DFT results

- tetragonal Al2 Ga1 In1 N4 in P-42m: DFT-LDA conduction-band effective mass 0.22 m₀
- orthorhombic N4 Nb1 Zr3 in Imma: DFT (r2SCAN) density of states N(E) averaged over approximately EF ± 0.4 eV 0.389 states/eV per atom, energy relative to the ordered P4/mmm structure 0.708 meV atom⁻¹
- orthorhombic tin(II) selenide in Pnma, ε_biax = -2.4% in the (100) plane, all other strains zero: rev-vdW-DF2 lowest Γ-point phonon frequency excluding acoustic modes (imaginary reported as negative) 28.52 cm^-1
- Mn2FePtNi4 in Pmm2: MACE-MPA-0 (machine-learned potential) formation enthalpy -0.15 eV atom⁻¹
- tetragonal O6 Os1 Tc1 in P4/mmm: PET-OMat-S (machine-learned potential) lowest Γ-point phonon frequency excluding acoustic modes (imaginary reported as negative) -62.77 cm^-1
- SiC in P3m1: GW (G0W0 from PBEsol) calculated band gap 2.59 eV [lab value: SiC (4H, P63mc): band gap 3.3 eV]
- monoclinic Al1 In3 Sb4 in Cm: PBE0 (remark: doubtful: the k-mesh, or the interpolation on it, may be too coarse) calculated band gap 1.19 eV
- hexagonal Al3 Cu3 Rh2 in P-6m2: DFT (PBEsol) density of states N(E) averaged over approximately EF ± 0.2 eV 0.428 states/eV per atom
- Cd3PAs in Cmme: DFT (r2SCAN) formation enthalpy 0.04 eV atom⁻¹
- trigonal Cd1 Mg1 O4 Zn2 in P3m1, (0001) in-plane biaxial strain of -1.5%: DFT (PBEsol) strain along the (0001) plane normal 1.475 %
- cubic dipotassium sodium aluminum hexafluoride in Fm-3m, (111) in-plane biaxial strain of -0.75%: DFT (PBE) a-axis lattice constant 8.232 Å, crystallographic density Dx 2.884 g/cm³, mean nearest-neighbour distance 2.095 Å, shortest F nearest-neighbour distance 1.837 Å, longest F bond length in the first coordination shell 1.837 Å, strain along the (111) plane normal 0.517 % [lab value: unstrained K2NaAlF6 (Fm-3m): a = 8.118 Å (295 K, powder X-ray diffraction); unstrained K2NaAlF6 (elpasolite, Fm-3m): density 2.99 g/cm³ (given as specific gravity)]
- InAlO3 in R3c: MACE-MPA-0 (machine-learned potential) GH 91.25 GPa, Young's modulus E in the Hill approximation 231.6 GPa, C11 344.3 GPa, C12 148.3 GPa, C13 84.70 GPa, C33 231.4 GPa
- Sc5In2N7 in R-3m: PET-OMat-S (machine-learned potential) C44 109.8 GPa, isotropic Poisson ratio (VRH) 0.225, polycrystalline P-wave velocity 8.016 km s⁻¹, shear sound speed (polycrystalline) 4.776 km s⁻¹, θD from the mean sound velocity 688.5 K
- PdAu in R-3m, +1.2% biaxial strain in the (10-10) plane: DFT (PBEsol) volume 15.9 Å³/atom
- tetragonal Ge1 S4 Sb2 in I-4m2: r²SCAN+rVV10 volume 22.7 Å³/atom
- ferroelectric LN in R3c, starting from the monoclinic Cc structure: MACE-MPA-0 (machine-learned potential) E − E(R-3c) -33.90 meV atom⁻¹